Computed values

Compound	Symmetry	Functional	Result	lab value
WReSiB	Cmcm	r2SCAN	density 14.33 g/cm³; energy above competing phases 18 meV/atom; cohesive energy 6.94 eV/atom; states at Fermi level 0.32 per eV per atom	-
Si: the Si(001) surface with 1 B, 1 P, 1 Si and 1 H added, structure bdd94b	-	PBEsol	energy from the start -2.18 eV	-
triclinic Na₃CaTaO₅	P-1	GW (G₀W₀@r²SCAN)	calculated band gap 7.02 eV	-
CsCl-type TiRu	-	r²SCAN+rVV10	volume 14.3 Å³/atom	volume 14.47 Å³/atom (diffraction)
GaN: GaN with 1 C and 3 F added, in charge state −1, structure 7d1802	-	PBEsol	energy from the start -2.59 eV	-
+2.5%-strained InAs with one In atom knocked off its site	-	PBEsol Born-Oppenheimer dynamics with relativistic knock-on kinematics	least electron energy that displaces 266 keV	-
GaAs with 10^20.5 beryllium dopant atoms per cubic centimetre, synthesized at 900 °C with the anion share set to 0.7	-	HSE (33% exact exchange) with charged-cell correction	acceptor level 0.0205 eV	-
B2 LaAg(221) slab	-	r2SCAN	surface energy 0.91 J/m2	-